SnNbHf (space group I4/mmm, no. 139), (100) facet, 6.0 Å thick layer; DFT (r2SCAN); mean NN distance 2.861 angstrom; slab thickness between the outermost nuclei 4.367 angstrom; separation of the closest pair of atoms 2.678 angstrom
BeMgSi2As4 (space group I-4, no. 82); HSE03; computed bandgap 1.6 eV
Al7GaN8 (space group Amm2, no. 38), V_Al^0 (site 1 of 5), simulation box of 48 atoms; hybrid DFT (HSE06); computed maximum gap around the Fermi energy 3.356 eV; computed HOMO-LUMO gap 0.123 eV; maximum local spin moment 0.465 μ_B
KGeVCl6 (space group P312, no. 149); DFT (r2SCAN); maximum local spin moment 2.081 μ_B
Cd3MgSeTe3 (space group Pmm2, no. 25), V_Te^0 (site 1 of 3), simulation box of 32 atoms; hybrid DFT (HSE06); computed maximum gap around the Fermi energy 1.744 eV; computed HOMO-LUMO gap 1.744 eV
AgHg2AlTe4 (space group I-42m), In substituting for Hg, 10% In; hybrid DFT (HSE06); computed maximum gap around the Fermi energy 0.835 eV; computed HOMO-LUMO gap 0.000 eV
MoWS2Se2 (space group P2/m, no. 10), 2D slab, number of layers: 3; PET-MAD-S 1.6+D3(BJ) (machine-learned potential); cleaving energy 0.5 J/m²
Ga3CuAsPTe2 (space group I212121, no. 24); hybrid DFT (HSE06); average volume per atom 24 Å³/atom
Mg3RhPt2In3 (space group P-62m), (10-10) surface, 6.7 Å film; DFT-PBEsol; mean NN distance 2.703 angstrom; slab thickness between the outermost nuclei 5.127 angstrom; separation of the closest pair of atoms 2.689 angstrom
TaKO3 (space group C2/m, no. 12), V_K^0, simulation box of 30 atoms; hybrid DFT (HSE06); computed maximum gap around the Fermi energy 2.850 eV; computed HOMO-LUMO gap 2.443 eV; net spin magnetization integrated over the cell 1 μ_B; maximum local spin moment 0.494 μ_B; vs experimental value: undoped TaKO3 (Pm-3m): band gap = 3.5 eV (powder, diffuse reflectance)
TaNb2Mo2Si10 (space group Fmmm); hybrid DFT (HSE06); density of electronic states g(E) within roughly 0.4 eV on either side of the Fermi level 0.227 states/eV per atom
Pd3NbMg2 (space group P4/mmm, no. 123), (110) facet, 8.2 Å thick layer; hybrid DFT (HSE06); density of electronic states g(E) within roughly 0.2 eV on either side of the Fermi level 0.432 states/eV per atom
pyrite-type PtP2, Co_Pt, 1 in every 8 substituted; WC (remark: doubtful: it includes the strain energy of another functional's geometry); substitutional energy 0.9 eV
UZr3S4Se4 (space group Pm, no. 6); HSE12s; maximum local spin moment 1.862 μ_B
SnMnNa2O4 (space group P2/m, no. 10), H_i^0, supercell size: 32 atoms, reference: pure elements; DFT (LDA) (remark: doubtful: it includes the strain energy of another functional's geometry); E_form 1.0 eV
TaSi2 (space group P3112), Ir substituting for Si, 1 in 18; HISS; density of electronic states g(E) within roughly 0.4 eV on either side of the Fermi level 0.267 states/eV per atom
ZnSnMg2O4 (space group Pmm2, no. 25), Cu_Zn, 1 in every 4 substituted; mBEEF; computed maximum gap around the Fermi energy 0.853 eV; computed HOMO-LUMO gap 0.000 eV
NiC2N2SeS (space group Cm, no. 8); rev-vdW-DF2; bulk elastic modulus 27 GPa
Pt2W (space group Cmcm, no. 63), (001) facet, 6.8 Å thick layer; r2SCAN+SOC; work function Φ 5.3 eV
NbLuSr2O6 (space group P21/c, no. 14), (010) facet, 5.8 Å thick layer; DFT-PBEsol; specific surface energy 1.1 J/m²
Ni6TaHf (space group P-6m2, no. 187), Al_Ni (site 1 of 2), 1 in every 18 substituted; PET-OMat-S (machine-learned potential); substitutional energy 0.4 eV
MgPtSn (space group P-62m); PET-OMat-S (machine-learned potential); shear modulus (VRH average) 27.85 GPa; VRH-averaged elastic modulus E 75.65 GPa; elastic constant C11 159.5 GPa; elastic constant C12 93.29 GPa; elastic constant C13 81.58 GPa; elastic constant C33 77.07 GPa
Mo5WGe6Si6 (space group Amm2); DFT (r2SCAN); average bond length from Mo to its 10 closest atoms 2.660 angstrom
ScCaB4 (space group P6/mmm, no. 191), (11-20) facet, 9.5 Å thick layer; DFT-PBEsol; specific surface energy 2.3 J/m²